Computed values

| compound | symmetry | system | theory | remark | result | lab value |
|---|---|---|---|---|---|---|
| CaZnSiGeN4 | I-4 | - | TASK | - | calculated smallest direct gap 3.782 eV | - |
| Mg4VO5 | I4/m | spins 120° spiral | hybrid DFT (HSE06) | - | largest on-site spin moment 2.624 μB; total energy difference ΔE relative to the FM-initialised state -31.39 meV per V atom | - |
| Co2Pt2PdNi | P4mm | +1.5% biaxial strain in the (001) plane | DFT (PBEsol) | - | out-of-plane strain normal to (001) -1.733 % | - |
| Al5Rh6Ta | Cmmm, no. 65 | - | MACE-MPA-0 (machine-learned potential) | doubtful: the cell is unstable against strain in DFT | Voigt–Reuss–Hill shear modulus 61.30 GPa; Young's modulus (Voigt–Reuss–Hill average) 167.8 GPa; Voigt-Reuss-Hill Poisson ratio ν_VRH 0.369; longitudinal wave speed cL in a polycrystal 5.649 km s⁻¹; vt (polycrystal) 2.577 km s⁻¹; θD from the mean sound velocity 358.9 K | - |
| tetrataenite (FeNi) | - | +2.4% uniaxial strain along [001] | DFT (r2SCAN) | - | net magnetization 1.7 μB per atom | unstrained Fe0.5Ni0.5 (alloy, Fm-3m): saturation moment per atom = 1.56 μB (single crystal, 300 K, disordered, volume magnetization) |
| CdPb4S3Se2 | I4mm, no. 107 | - | DFT (r2SCAN) | - | volume per atom 27 A^3/atom | - |
| Fe7Pd | I4/mmm | - | DFT (PBEsol) | - | formation energy per atom 0.1 eV/atom | - |
| Al5As7Ga3P | Pm, no. 6 | on the lattice of In3Al5PAs7 | hybrid DFT (HSE06) | - | lowest photon energy hν with α ≥ 10 μm⁻¹ 2.665 eV; reflectivity at 589 nm 30.66 %; index of refraction at 589 nm 3.474; k (589 nm) 0.148; index of refraction at 193 nm 1.587; k (193 nm) 2.820 | - |
| post-perovskite GeMgO3 | Cmcm, no. 63 | at 4 GPa | hybrid DFT (HSE06) | - | volume per atom 9 A^3/atom | GeMgO3 (C2/c) at ambient pressure: volume = 10.88 Å³/atom (293 K, diffraction) |
| F6MoPb | P312, no. 149 | - | DFT (PBEsol) | - | net magnetization 0.2 μB per atom | - |
| AsNO | I212121, no. 24 | - | DFT (PBEsol) | - | bulk modulus B 40 GPa | - |
| BiNaS2 | Pmmn, no. 59 | - | PET-MAD-S 1.6+D3(BJ) (machine-learned potential) | - | volume per atom 23 A^3/atom | - |
| Al2CoFe4 | R-3m, no. 166 | at 2 GPa | DFT (PBEsol) | - | volume per atom 11 A^3/atom | - |
| Fe5SiSn2 | Cmmm, no. 65 | +3% uniaxial strain along [010], other dimensions held | DFT (PBEsol) | not the ground state | N(E) within ~0.4 eV of EF 1.073 states/eV per atom; electron spin polarization in an energy window around EF 9.89 %; largest on-site spin moment 2.566 μB; strain energy per atom 7.987 meV atom⁻¹; uniaxial stress (tension positive) 6.533 GPa | - |
| CsGe2KSb2 | P3m1, no. 156 | on the lattice of CsKGe2As2 | LAK | - | optical transition energy (median) 3.625 eV | - |
| AgB2CuSe4 | I-4, no. 82 | +1% biaxial strain in the (001) plane | BEEF-vdW | - | strain energy per atom 0.989 meV atom⁻¹; average in-plane stress (σxx + σyy)/2 (tensile > 0) 0.844 GPa | - |
| CoIr2Mo | Amm2, no. 38 | - | DFT-LDA | doubtful: it includes the strain energy of another functional's geometry | formation energy per atom -0.3 eV/atom | - |
| CdSn4Se5 | R-3m | - | PET-OMat-S (machine-learned potential) | - | elastic modulus C44 18.40 GPa; Voigt-Reuss-Hill Poisson ratio ν_VRH 0.358; longitudinal wave speed cL in a polycrystal 3.393 km s⁻¹; vt (polycrystal) 1.594 km s⁻¹; θD from the mean sound velocity 178.0 K | - |
| Ta4InSnC2 | P-6m2 | - | GAM | - | N(E) within ~0.2 eV of EF 0.450 states/eV per atom | - |
| Na3Nb2S11 | C2/c, no. 15 | - | DFT-LDA | - | calculated smallest direct gap 1.204 eV | - |
| CdSnSTe | P21/m | - | PET-OMAD-S (machine-learned potential) | - | bulk modulus B 53 GPa | - |
| AlVSe4 | P2/m | - | r2SCAN+D3(BJ) | - | net magnetization 0.1 μB per atom | - |
| O6Ru2SbSc | C2/m, no. 12 | - | MACE-MPA-0 (machine-learned potential) | - | bulk modulus B 186 GPa | - |
| Cu2TiZn | P4/mmm, no. 123 | - | MACE-MPA-0 (machine-learned potential) | - | formation energy per atom -0.1 eV/atom | - |
| Cd2SSe2Zn | Cmc21, no. 36 | -1.2% uniaxial strain along [100] | DFT (PBEsol) | - | volume per atom 25 A^3/atom | - |
| AlAu6In | P4/mmm, no. 123 | on the lattice of Pt6InAl | MACE-MPA-0 (machine-learned potential) | - | lowest q = 0 optical phonon frequency ν_opt (minus sign if imaginary) 63.38 cm^-1 | - |
| Ba2PdSe | R-3m | - | r2SCAN+rVV10 | - | formation energy per atom -1.4 eV/atom | - |
| Pb3S2Se4Zn3 | Cm, no. 8 | on the lattice of Cd3Zn3S2Se4 | hybrid DFT (HSE06) | - | calculated Eg 1.8 eV | - |
| hexagonal close-packed Lu | - | - | DFT (PBEsol) | - | ρ 10.56 g/cm^3; mean distance to the closest neighbouring atom 3.333 Å; lattice parameter along the a axis 3.446 Å; c-axis length 5.349 Å; d_avg (Lu site to first-shell neighbours) 3.333 Å | density = 9.841 g/cm³ (298 K), a = 3.505, c = 5.549 Å |
| Au5Ti3 | P4/mmm, no. 123 | - | PET-OMat-S (machine-learned potential) | - | formation energy per atom -0.4 eV/atom | - |
| As2Cu3O8 | P-1, no. 2 | - | BEEF-vdW | not the ground state | net magnetization 0.2 μB per atom | - |
| PdSe3Sn | C2/m, no. 12 | - | vdW-DF | - | electron effective mass m* 0.31 m₀ | - |